Computed values

antiperovskite Sr₃PbO (Pm3̄m, No. 221) by r²SCAN => mean atomic volume 27.7 Å³/atom; vs measured: volume 27.32 Å³/atom (diffraction)
ZrSnS₄ (P4̄m2, No. 115) by PET-MAD-S 1.6 (machine-learned potential) => mean atomic volume 22.0 Å³/atom
GaN, (0001) in-plane biaxial strain of +4.5% by HSE06@PBE => theoretical bandgap 2.24 eV; vs measured: unstrained GaN (P63mc): band gap 3.39 eV (bulk)
Tl₅Cl₉ (R3̄c, No. 167), 6 GPa by PBEsol => mh* (harmonic average over directions) 1.882 m_e
ilmenite-type MnNiO3 (R-3) by PBE+rVV10L+U => maximum spin magnetic moment on a single atom 2.993 μB; vs measured: ordered moment 2.2 μB (for Mn, neutron diffraction)
Ge₃Si₂C₇ (Cm, No. 8), ε_biax = +2.4% in the (100) plane, all other strains zero by PET-MAD-S 1.6 (machine-learned potential) => elastic strain energy 16.56 meV per atom, average of the two in-plane principal stresses (tension taken as positive) 9.559 GPa
SrAl₂HfO₆ (R32, No. 155), at the lattice parameters of BaAl₂HfO₆ by PBEsol => theoretical bandgap 3.34 eV
YSc₂N₃ (C2/m, No. 12), (100) in-plane biaxial strain of +1% by PET-OMat-S (machine-learned potential) => elastic strain energy 3.092 meV per atom, average of the two in-plane principal stresses (tension taken as positive) 3.917 GPa
HgMgSe₂ (P6₃mc, No. 186) by SevenNet-l3i5+D3(BJ) (machine-learned potential) => compression modulus 45 GPa
In₂NBr (R3m, No. 160), 1 GPa by PBEsol => volume change -3.277 %
Sr2GaTaO6 (I4/m) by PBEsol => theoretical bandgap 4.09 eV
LiCuSi (P6̄2m, No. 189) by SevenNet-0 (machine-learned potential) => Hill shear modulus 24.66 GPa, VRH Young's modulus 67.26 GPa, c11 122.3 GPa, c12 90.19 GPa, c13 58.60 GPa, c33 99.13 GPa